First-principles data

When BaZrO3 in I4/m is calculated with LDA+U, the harmonic mean of the directional hole effective masses is 2.165 m_e.
When Ga3Al2N2Sb3 in Cm is calculated with PBEsol, the DOS near EF (about ±0.2 eV) is 0.181 states/eV per atom.
We ran PBEsol on zinc-blende BP (-3% biaxial strain parallel to (111)) and found that its unit cell dimension a is 4.442 Å, its density is 3.171 g/cc, its mean distance to the closest neighbouring atom is 1.914 Å, its shortest B nearest-neighbour distance is 1.914 Å, its maximum distance from B to its first-shell neighbors is 1.951 Å and its strain perpendicular to the (111) plane is 0.674 %. As measured, unstrained BP (F-43m) has a = 4.538 Å. As measured, unstrained BP (cubic, F-43m) has a density of 2.97 g/cm³.
When hexagonal ordered Ir₂Ge₀.₅Si₀.₅ in P-6m2, #187 is calculated with MACE-MPA-0 (machine-learned potential), the elastic stiffness constant C11 is 351.8 GPa, the elastic stiffness constant C12 is 447.8 GPa, the elastic stiffness constant C13 is 235.7 GPa, the elastic stiffness constant C33 is 391.8 GPa and the elastic stiffness constant C44 is 54.32 GPa.
We ran revPBE+D3(BJ) on trigonal PbCdI₄ in P3m1, #156 and found that its harmonic mean of the directional hole effective masses is 0.906 m_e.
When monoclinic YLuTaNbO₈ in P2, #3 is calculated with r2SCAN, the formation energy per atom is -3.54 eV per atom.
We ran PBE+D3(BJ) on trigonal TaWSe₃Te in P3m1, #156 and found that its density is 9.312 g/cc, its mean distance to the closest neighbouring atom is 2.599 Å, its unit cell dimension a is 3.399 Å, its unit-cell edge length c is 13.00 Å and its ⟨dNN⟩ (Ta site, 6-fold coordination) is 2.673 Å.
We ran PBEsol on BaY2MnO5 in Immm and found that its formation energy per atom is -2.87 eV per atom.
We ran r²SCAN+rVV10 on tetragonal ordered Mg₀.₅Cd₀.₅PbO₂ in I4mm, #107 (+1.6% biaxial strain parallel to (001)) and found that its strain perpendicular to the (001) plane is -1.792 %.
When Mg3V9FeSi5 in P-62m is calculated with PBE, the volume per atom is 14.7 A^3/atom.
We ran PBEsol on HfO2 in Pca21 and found that its arithmetic mean of the Voigt and Reuss shear moduli is 114.1 GPa, its Young's modulus (Voigt–Reuss–Hill average) is 292.2 GPa, its Poisson's ratio νH in the Hill approximation is 0.280, its longitudinal sound velocity vl (polycrystalline) is 5.947 km/s and its vt (polycrystal) is 3.285 km/s. When HfO2 (P21/c) is measured, the shear modulus is 109.2 GPa (powder, sonic resonance at room temperature). When HfO2 (monoclinic, P21/c) is measured, the Young's modulus is 240 GPa (298 K). When HfO2 (phase not stated) is measured, the Poisson's ratio is 0.25 (bulk value).
When GaAl5PAs5 in P3m1 (-2.25% biaxial strain in the (0001) plane) is calculated with PBE, the unit cell dimension a is 3.658 Å, the unit-cell edge length c is 18.61 Å, the density is 4.700 g/cc, the mean distance to the closest neighbouring atom is 2.604 Å, the shortest P nearest-neighbour distance is 2.551 Å and the maximum distance from P to its first-shell neighbors is 2.555 Å.
We ran PBEsol on face-centered cubic Au (P = 8 GPa) and found that its DOS near EF (about ±0.2 eV) is 0.277 states/eV per atom, its Fermi velocity averaged over the Fermi surface is 13.54 10⁵ m/s, its intraband plasma frequency ωp (isotropic average) is 9.115 eV and its ⟨ρλ⟩ (orientational average) is 8.145 10⁻¹⁶ Ω m². In experiments on Au (Fm-3m) at ambient pressure, the plasma energy is 9.01 eV (unscreened Drude value).
We ran GFN1-xTB (tight binding) on trigonal Si₄C₃Ge in P3m1, #156 (P = 4.5 GPa) and found that its volume per atom is 13.7 A^3/atom.
When an ultrathin sheet of PbSn₃O₄ (uniaxial strain of +2.4% parallel to the shortest primitive vector) is calculated with PBEsol, the in-plane transverse strain is -1.884 %.
We ran GFN1-xTB (tight binding) on trigonal ordered Ge₀.₁₂₅Si₀.₈₇₅C in P3m1, #156 and found that its volume per atom is 11.4 A^3/atom.
When LiScNiF6 in P321 is calculated with PBE+U, the maximum local spin moment is 1.850 μB.
We ran PBE+U on rhombohedral Sr₃MnFeO₆ in R-3c, #167 and found that its net magnetic moment μ is 0.64 Bohr magnetons per atom.
We ran MACE-MPA-0 (machine-learned potential) on monoclinic Ti₂NbVN₄ in C2/m, #12 and found that its arithmetic mean of the Voigt and Reuss shear moduli is 129.3 GPa, its Young's modulus (Voigt–Reuss–Hill average) is 328.6 GPa, its Poisson's ratio νH in the Hill approximation is 0.271, its longitudinal sound velocity vl (polycrystalline) is 8.038 km/s, its vt (polycrystal) is 4.508 km/s and its elastic Debye temperature θD is 701.7 K.
We ran GW (G₀W₀@PBEsol) on monoclinic SnSi₂O₆ in C2, #5 and found that its calculated minimum direct band gap is 6.237 eV.
When orthorhombic BiTaS₄ in Cmmm, #65 is calculated with MACE-MPA-0 (machine-learned potential), the formation energy per atom is -0.54 eV per atom.
We ran r2SCAN on tetragonal AgCuIn₄ in I422, #97 (uniaxial strain ε = +2% along [001]) and found that its unit cell dimension a is 6.782 Å, its unit-cell edge length c is 5.489 Å, its density is 8.297 g/cc, its mean distance to the closest neighbouring atom is 2.847 Å, its shortest Cu nearest-neighbour distance is 2.744 Å and its maximum distance from Cu to its first-shell neighbors is 2.898 Å.
We ran PBEsol on wurtzite GaSb (under biaxial strain of +3.6% in the (0001) plane, other dimensions fixed) and found that its calculated band-gap energy is 0.00 eV. Experiment gives GaSb (P63mc) a band gap of 0.84 eV (nanostructure, monochromated valence EELS onset).
When tetragonal YPbPS in P4/mmm, #123 (+1.2% biaxial strain parallel to (001)) is calculated with r2SCAN, the DOS near EF (about ±0.2 eV) is 0.047 states/eV per atom, the strain-induced change in total energy is 4.133 meV per atom and the half-trace of the in-plane stress tensor (compression negative) is 2.249 GPa.